Simulation summary

Task: estimate the r²SCAN+rVV10 result for Re2Al (I4/mmm).
Answer: atomic volume 14.1 Å^3/atom

Q: What does PBE0 give for jacobsite (manganous ferrite)?
A: The atomic volume is 11.0 Å^3/atom.
As measured, it has a volume of 10.96 Å³/atom (diffraction).

Task: estimate the HSE06 result for rutile germanium oxide (P4_2/mnm, no. 136).
Answer: atomic volume 9.3 Å^3/atom
When GeO2 (P42/mnm) is measured, the volume is 9.26 Å³/atom (diffraction).

Q: What does SCAN give for TlTaS3 (thallium tantalum sulfide) (Pnma, no. 62)?
A: The atomic volume is 23.6 Å^3/atom.
When it is measured, the volume is 22.97 Å³/atom (diffraction).

Q: What does RPBE give for intermetallic Li3Al2 (R-3m, no. 166)?
A: The atomic volume is 16.7 Å^3/atom.

Task: estimate the rVV10 result for K2PdSe10 (potassium palladium selenide) (Pbam, no. 55).
Answer: atomic volume 29.7 Å^3/atom

Task: estimate the RPBE result for Li2In2GeSe6 (Cc, no. 9).
Answer: atomic volume 29.0 Å^3/atom
As measured, Li2In2GeSe6 (Cc) has a volume of 25.68 Å³/atom (296 K, diffraction).

Task: estimate the rev-vdW-DF2 result for pyrochlore LHO.
Answer: atomic volume 14.2 Å^3/atom

Task: estimate the B3LYP result for tungsten tetrachloride oxide (WOCl4) (I4, no. 79) (remark: it relaxed far from the starting structure).
Answer: atomic volume 47.1 Å^3/atom
Experimentally, WOCl4 (I4) has a volume of 23.94 Å³/atom (diffraction).

Q: What does PBEsol give for defect chalcopyrite HgIn2Te4?
A: The atomic volume is 34.4 Å^3/atom.
When it is measured, the volume is 33.81 Å³/atom (diffraction).

Task: estimate the r²SCAN+D3 result for B11 ZrAg.
Answer: atomic volume 19.6 Å^3/atom
When ZrAg (P4/nmm) is measured, the volume is 19.85 Å³/atom (diffraction).

Q: What does PBE give for monoclinic tungsten(IV) oxide?
A: The atomic volume is 11.3 Å^3/atom.
Experimentally, it has a volume of 11.09 Å³/atom (diffraction).

Q: What does revPBE give for intermetallic CeNi2Al3 (P6/mmm, no. 191)?
A: The atomic volume is 16.6 Å^3/atom.

Task: estimate the vdW-DF3-opt2 result for thallium arsenic selenide (Tl3AsSe3) (R3m, no. 160).
Answer: atomic volume 28.9 Å^3/atom
Experiment gives it a volume of 28.50 Å³/atom (diffraction).

Q: What does vdW-DF3-opt2 give for B2 TiCo (Pm-3m)?
A: The atomic volume is 12.9 Å^3/atom.

Q: What does RPBE give for body-centered tetragonal indium metal?
A: The atomic volume is 28.8 Å^3/atom.
Measurements on it find a volume of 26.02 Å³/atom (diffraction).

Q: What does PBE+D3 give for Pd2ZrIn (Fm-3m)?
A: The atomic volume is 17.5 Å^3/atom.

Task: estimate the rev-vdW-DF2 result for rock-salt CaTe (Fm-3m).
Answer: atomic volume 31.8 Å^3/atom
Measurements on it find a volume of 31.93 Å³/atom (diffraction).

Q: What does LAK give for cerium orthophosphate (CePO4) (P2_1/c, no. 14)?
A: The atomic volume is 12.8 Å^3/atom.
In experiments on it, the volume is 12.45 Å³/atom (diffraction).

Q: What does r²SCAN+D3 give for rock-salt vanadium(II) oxide?
A: The atomic volume is 9.6 Å^3/atom.
Experiment gives it a volume of 8.57 Å³/atom (diffraction).

Q: What does MS2 give for CdI2-type vanadous chloride?
A: The atomic volume is 23.2 Å^3/atom.

Q: What does PBEsol give for fluorite TbO2 (Fm-3m) (4f electrons in the valence)?
A: The atomic volume is 12.0 Å^3/atom.
In experiments on TbO2 (Fm-3m), the volume is 11.81 Å³/atom (diffraction).

Q: What does MS2 give for weissbergite (thallium antimony disulfide) (P-1, no. 2)?
A: The atomic volume is 27.1 Å^3/atom.
In experiments on it, the volume is 26.66 Å³/atom (diffraction).

Task: estimate the optB88-vdW result for caesium bismuth bromide perovskite.
Answer: atomic volume 38.4 Å^3/atom
Measurements on it find a volume of 38.79 Å³/atom (diffraction).

Task: estimate the revPBE+D3 result for barium zinc fluoride (BaZnF4) (Cmc2_1, no. 36).
Answer: atomic volume 15.6 Å^3/atom
In the lab, it shows a volume of 14.79 Å³/atom (10 K, diffraction).

Task: estimate the AM05 result for NaTl-type lithium aluminide.
Answer: atomic volume 15.8 Å^3/atom

Q: What does PBE give for dimagnesium silicide (Mg2Si) (Fm-3m, no. 225)?
A: The atomic volume is 21.5 Å^3/atom.
Experiment gives it a volume of 21.22 Å³/atom (diffraction).

Task: estimate the PBEsol result for zirconium tungstate (ZrW2O8) (P2_13, no. 198).
Answer: atomic volume 17.7 Å^3/atom
When it is measured, the volume is 17.44 Å³/atom (diffraction).

Q: What does PBE+D3 give for AlB2-type niobium diboride (P6/mmm, no. 191)?
A: The atomic volume is 9.0 Å^3/atom.

Q: What does r²SCAN+D3 give for rock-salt scandium(III) nitride (Fm-3m, no. 225)?
A: The atomic volume is 11.2 Å^3/atom.
In the lab, it shows a volume of 11.46 Å³/atom (diffraction).

Task: estimate the PBE+D3 result for monticellite (calcium magnesium orthosilicate) (Pnma, no. 62).
Answer: atomic volume 12.2 Å^3/atom
As measured, CaMgSiO4 (Pnma) has a volume of 12.20 Å³/atom (diffraction).

Task: estimate the MS2 result for post-perovskite CaPtO3.
Answer: atomic volume 11.4 Å^3/atom
When CaPtO3 (Cmcm) is measured, the volume is 11.40 Å³/atom (diffraction).